PtCu (space group #221) | PET-MAD-S 1.6 (machine-learned potential) | cell volume per atom: 14 Å3/atom
tungstic oxide (space group #129) | HSE06 (remark: doubtful) | electron band mass: 0.28 m₀; vs observed: WO3 (P21/c): electron mass = 0.9 m_e (298 K, approximate value)
KRbCd2Sb2Cl12 (space group C2) | r2SCAN | average distance from the Sb site to its 6 nearest neighbors: 2.669 Å
Be2Zn3Se2Te3 (space group #160) | r2SCAN | cell volume per atom: 24 Å3/atom
hexagonal ditungsten trinitride, at 4.5 GPa | r2SCAN+D3(BJ) | cell parameter a: 2.876 Å | c: 14.93 Å | theoretical density: 12.72 g/cm^3 | ⟨dNN⟩: 2.038 Å | shortest W–neighbor distance in the first coordination shell: 1.997 Å | largest W–ligand distance in the first coordination shell: 2.205 Å; vs observed: W2N3 (P63/mmc) at ambient pressure: a = 2.89, c = 15.286 Å
Pt3Ni2CuAl6 (space group #65) | PBEsol | formation energy: -0.7 eV per atom
AgAuAl (space group #38) | TM (remark: doubtful: it includes the strain energy of another functional's geometry) | formation energy: -0.2 eV per atom
TaNbMo2 (space group Pmmm) | HSE06 | computed bandgap: 0.0 eV
CdSn4Se5 (space group #87) | PBEsol | cell parameter a: 9.295 Å | c: 5.908 Å | theoretical density: 6.390 g/cm^3 | ⟨dNN⟩: 2.872 Å | shortest Sn–neighbor distance in the first coordination shell: 2.914 Å | largest Sn–ligand distance in the first coordination shell: 3.079 Å
VPd3 (space group #194) | HISS | D(E) averaged from about 0.2 eV below to about 0.2 eV above EF: 0.209 states/eV per atom | maximum site-projected spin moment: 2.505 μB
BaFeRhO6 (space group #149), at 4.5 GPa | PBEsol (remark: doubtful) | D(E) averaged from about 0.2 eV below to about 0.2 eV above EF: 0.238 states/eV per atom | spin polarisation near the Fermi level: 38.78 % | maximum site-projected spin moment: 1.722 μB
Sc3Au2Ag (space group #123) | PBEsol | lowest Γ-point phonon frequency excluding acoustic modes (imaginary reported as negative): 54.41 cm^-1
double perovskite barium magnesium tungstate | HSE06 | computed bandgap: 4.4 eV
In3Ga2P5 (space group #119) | MACE-MPA-0 (machine-learned potential) | lowest Γ-point phonon frequency excluding acoustic modes (imaginary reported as negative): 57.97 cm^-1
TiS (space group P-6m2) | HSE06 | cell volume per atom: 14 Å3/atom; vs observed: TiS (R-3m): volume = 14.86 Å³/atom (diffraction)
BaCdIrZn6 (space group P3m1) | PET-OMat-S (machine-learned potential) | lowest Γ-point phonon frequency excluding acoustic modes (imaginary reported as negative): 50.40 cm^-1